Ag in Fm-3m (at 3 GPa) was studied in LAK, where its density of states within about 0.2 eV of the Fermi energy equals 0.269 states/eV per atom, its mean magnitude of the group velocity on the Fermi surface equals 14.49 10⁵ m/s, its polarization-averaged intraband plasma energy equals 9.091 eV and its directionally averaged resistivity–mean free path product equals 8.886 10⁻¹⁶ Ω m². When Ag (Fm-3m) at ambient pressure is measured, the plasma energy is 9.01 eV (Drude fit by eye to infrared optical constants).

Co2 Cu1 Ni1 in #44 ([100]–[010] shear strain: +2.4%) was studied in PBEsol, where its density of states within about 0.2 eV of the Fermi energy equals 1.091 states/eV per atom, its mean magnitude of the group velocity on the Fermi surface equals 2.561 10⁵ m/s, its spin polarization near the Fermi level equals -71.26 %, its largest atomic spin magnetic moment equals 1.626 μ_B, its total energy per atom referenced to zero strain equals 1.351 meV/atom and its τ equals 1.701 GPa.

Within WC, Hf3 O8 Zr1 in #111 (biaxially strained by -2.4% in the (001) plane) is found to have a computed direct gap E_g,dir of 4.538 eV.

Within PET-MAD-S 1.6 (machine-learned potential), Ag2 I3 in #167 is found to have an atomic volume of 32 Å³ per atom.

Within LDA, wurtzite InN in P63mc (+1.6% biaxial strain in the (0001) plane, other dimensions held) is found to have a total energy per atom referenced to zero strain of 7.310 meV/atom and a direction-averaged in-plane stress σ_ip (positive for tension) of 5.185 GPa.

Within PBEsol, HfZr3O8 in I-42m is found to have an atomic volume of 11 Å³ per atom.

Mg1 Zr3 in #223 was studied in SevenNet-0 (machine-learned potential), where its bulk elastic modulus equals 76 GPa.

Within PBEsol, Mo1 Ta1 W2 in #123 is found to have a bulk elastic modulus of 285 GPa.

Within PBE, MgO in Fm-3m (-0.8% biaxial strain in the (001) plane) is found to have a volumetric mass density of 3.532 g/cc, an average nearest-neighbor distance of 2.106 Å, a d_min(Mg–first shell) of 2.106 Å, a maximum first-shell bond length around magnesium of 2.135 Å and a (001) out-of-plane strain of 0.542 %. In experiments on unstrained MgO (periclase, cubic, Fm-3m), the density is 3.6 g/cm³.

HgMnTe2 in P-3m1 was studied in WC, where its density of states within about 0.2 eV of the Fermi energy equals 0.493 states/eV per atom, its mean magnitude of the group velocity on the Fermi surface equals 3.666 10⁵ m/s, its spin polarization near the Fermi level equals -24.75 % and its largest atomic spin magnetic moment equals 2.590 μ_B.

Ge1 Si9 in #160 was studied in PBEsol, where its unit-cell edge length a equals 3.859 Å, its c-axis length equals 47.22 Å, its volumetric mass density equals 2.662 g/cc, its average nearest-neighbor distance equals 2.356 Å, its d_min(Ge–first shell) equals 2.376 Å and its maximum first-shell bond length around germanium equals 2.399 Å.

Ce1 Ga2 O6 Pb1 in #155 (-2.25% [0001] uniaxial strain, lateral dimensions fixed) was studied in PBE, where its average nearest-neighbor distance equals 2.064 Å, its d_min(Ga–first shell) equals 1.972 Å and its maximum first-shell bond length around gallium equals 2.036 Å.

Within r2SCAN, C2 Ta1 Ti1 in #123 is found to have a bulk elastic modulus of 304 GPa.

Mo2 Pt6 W1 in #12 was studied in EAM (force field), where its atomic volume equals 16 Å³ per atom.

Within rSCAN, Al4 As1 P3 in #121 (biaxially strained by -1% in the (001) plane) is found to have an electron effective mass of 0.31 m0.

A sheet of ZrSn3S8 (+2.4% biaxial strain in its plane) was studied in PBE, where its EA equals 6.1 eV.

Se2 Te2 V1 W1 in #156 was studied in PBE, where its density of states within about 0.2 eV of the Fermi energy equals 0.164 states/eV per atom, its spin polarization near the Fermi level equals -51.39 % and its largest atomic spin magnetic moment equals 1.137 μ_B.

Co1 K2 Se2 in #72 was studied in PBEsol (remark: not the ground state), where its computed bandgap energy equals 0.0 eV.

S1 Se1 Sn1 in #11 (biaxially strained by +1.6% in the (100) plane) was studied in B3PW91, where its computed direct gap E_g,dir equals 1.970 eV.

Ag1 Mn1 O4 Sn1 in #26 was studied in PBE+U, where its ΔH_f equals -1.6 eV/atom.

Within PBE+D3(BJ), Cu1 O2 Sn1 in #99 (remark: doubtful) is found to have a c-axis length of 4.241 Å.

Within PBEsol, Au1 Pt1 in #123 (biaxially strained by +1% in the (110) plane) is found to have a (110) out-of-plane strain of -1.609 %.

Within PBE, Al2 In3 P5 in #44 is found to have an electron effective mass of 0.13 m0.

Within r²SCAN+rVV10, Li2 O8 Pd3 Se1 in #166 is found to have a density of states within about 0.4 eV of the Fermi energy of 0.382 states/eV per atom.

Within LDA, Si3 Sn1 in #156 (+3.6% [1-100] uniaxial strain, lateral dimensions fixed) is found to have a total energy per atom referenced to zero strain of 13.15 meV/atom and an axial stress under uniaxial loading (tensile positive) of 5.112 GPa.

Fe3 Ni2 in #69 (biaxially strained by -0.5% in the (001) plane) was studied in PBEsol, where its unit-cell edge length a equals 3.028 Å, its length of lattice vector b equals 3.739 Å, its c-axis length equals 18.99 Å, its volumetric mass density equals 8.801 g/cc, its average nearest-neighbor distance equals 2.399 Å and its d_min(Fe–first shell) equals 2.400 Å.

Within PBEsol, Ba2Bi in I4/mmm is found to have a density of states within about 0.2 eV of the Fermi energy of 0.637 states/eV per atom.

Na2 Nb1 O6 Ta1 in #38 (+2.4% [010] uniaxial strain, lateral dimensions fixed) was studied in PBE, where its average nearest-neighbor distance equals 2.033 Å, its d_min(Ta–first shell) equals 1.929 Å and its maximum first-shell bond length around tantalum equals 2.128 Å.

MgZn3O4 in Cm was studied in HSE06, where its computed bandgap energy equals 3.0 eV. As measured, MgZn3O4 (alloy, P63mc) has a band gap of 3.83 eV (film, optical absorption).

Ga13 Ge2 in #166 was studied in RPBE, where its computed bandgap energy equals 0.0 eV.

wurtzite CdS in P63mc was studied in LDA (VWN), where its computed bandgap energy equals 0.9 eV. When it is measured, the band gap is 2.42 eV (hexagonal).

tetragonal bismuth oxychloride in #129 was studied in r²SCAN+rVV10, where its electron effective mass equals 0.36 m0.